Computed values

Formula	Symmetry	System	Method	Remark	Result	observed
NaCd₂GaSe₄ (sodium cadmium gallium selenide)	Pmn2₁, No. 31	-	DFT (PBEsol)	doubtful	static εr 9.7	-
CuHg₂AlTe₄ (copper mercury aluminum telluride)	Cm, No. 8	-	r2SCAN meta-GGA	-	enthalpy of formation -0.27 eV atom⁻¹	-
intermetallic SrPdNi₄	P6̄m2, No. 187	-	MS-PBEl	-	magnetization M 0.42 μB/atom	-
Fr₂AgGaF₆ (francium silver gallium fluoride)	Fm3̄m, No. 225	+0.75% biaxial strain in the (111) plane	HSE06 hybrid DFT	-	calculated min. direct gap 4.844 eV; E_strained − E_unstrained 0.423 meV per atom; average in-plane stress (tensile positive) 0.492 GPa	-
ordered Hf₀.₅Zr₁.₅Pd	P4mm, No. 99	at 4 GPa	HSE06 hybrid DFT	-	frequency of the lowest Γ-point optical mode (negative values denote imaginary frequencies) 69.79 cm-1	-
intermetallic MnPt₅Fe₂	I4/mmm, No. 139	-	PBEsol+DMFT	not the ground state	largest persistent d-electron local moment in the paramagnet 4.033 μB; largest instantaneous d-electron local moment 4.126 μB	-
Hf₃ZrCN₃	P3m1, No. 156	-	DFT (PBEsol)	-	electrical resistivity at 300 K 19.4 uOhm cm	-
Li₄HF₃	Pm3̄m, No. 221	+1.5% shear strain between [110] and [001]	DFT-LDA	-	E_strained − E_unstrained 0.357 meV per atom; shear stress 0.966 GPa	-
intermetallic Sc₂HfIr₂	P3̄m1, No. 164	+2.25% uniaxial strain along [11-20]	r2SCAN meta-GGA	-	frequency of the lowest Γ-point optical mode (negative values denote imaginary frequencies) 116.3 cm-1	-
intermetallic V₅Al	Cmmm, No. 65	at 10 GPa	HSE06 hybrid DFT	-	cell volume per atom 12.8 Å^3/atom	-
Ca₃Ta₂O₈ (calcium tantalum oxide)	R3̄m, No. 166	-	HSE06 hybrid DFT	-	frequency of the lowest Γ-point optical mode (negative values denote imaginary frequencies) -59.34 cm-1	-
intermetallic Nb₃W	Pm3̄n, No. 223	-	HSE06 hybrid DFT	-	cell volume per atom 17.6 Å^3/atom	-
Pt₂IrGe (platinum iridium germanide)	Fmmm, No. 69	-	optB88-vdW	-	calculated VBM–CBM gap 0.00 eV	-
CsHO	Cmc2₁, No. 36	-	MACE-MPA-0 (machine-learned potential)	without LO-TO splitting	maximum zone-center phonon frequency (no LO-TO splitting) 3572 cm-1	-
Mg4CdS5	R3m	-	r2SCAN meta-GGA	-	cell volume per atom 23.2 Å^3/atom	-
intermetallic RuRhCdSn	F4̄3m, No. 216	-	HISS	without LO-TO splitting	maximum zone-center phonon frequency (no LO-TO splitting) 205 cm-1	-
C-type lutetium disilicate	-	at 16 GPa	DFT (PBEsol)	-	cell volume per atom 11.3 Å^3/atom	Lu2Si2O7 (C2/m) at ambient pressure: volume = 12.51 Å³/atom (293 K, diffraction)
K₂Li₂TiSe₄ (potassium lithium titanium selenide)	C222, No. 21	on the lattice of K2Li2TiTe4	r2SCAN meta-GGA	without LO-TO splitting	maximum zone-center phonon frequency (no LO-TO splitting) 375 cm-1	-
ordered Zr₀.₅Ti₀.₅Si	P2₁/m, No. 11	-	DFT (PBEsol)	-	elastic Debye temperature θD 578.5 K	-
Ba₃SrAsSe₂I	Pm, No. 6	-	HSE06 hybrid DFT	-	calculated VBM–CBM gap 1.06 eV	-
ordered BeTe₀.₂₅Se₀.₇₅	Amm2, No. 38	-	r2SCAN meta-GGA	-	mass per unit volume 4.289 g/cc; ⟨dNN⟩ 2.254 Å; cell parameter a 3.757 Å; unit cell dimension b 8.957 Å; unit-cell edge length c 9.216 Å; average distance from Se to its 4 nearest neighbors 2.261 Å	-
intermetallic Zr₄AgAl₃	I4/mmm, No. 139	-	PET-OMat-S (machine-learned potential)	-	compression modulus 98 GPa	-
intermetallic Nb₂CrMn	Fm3̄m, No. 225	-	DFT (PBEsol)	-	cell volume per atom 14.1 Å^3/atom	-
CaLaGaSi	Amm2	-	DFT (PBEsol)	-	cell volume per atom 25.1 Å^3/atom	-